Simulation summary

Crystal	Symmetry	Case	Theory	Remark	Result	measured
Nb₃Ni₅Sb₅	P1, #1	Mn_Nb (site 1 of 2), substituted fraction x = 1/6	r2SCAN	-	substitution energy 1.3 eV	-
tin selenide	P2₁/m, #11	nanosheet, 4 monolayers	HSE06	doubtful: the cells may differ in a second way, such as a distortion that only some of them made, so their differences needn't come from the stated change	calculated direct gap E_g,dir 1.246 eV; hole effective mass (harmonic mean over directions) 0.153 mₑ	bulk SnSe (orthorhombic layered, Pnma): smallest direct gap 1.06 eV (single crystal, 300 K, spectroscopic ellipsometry)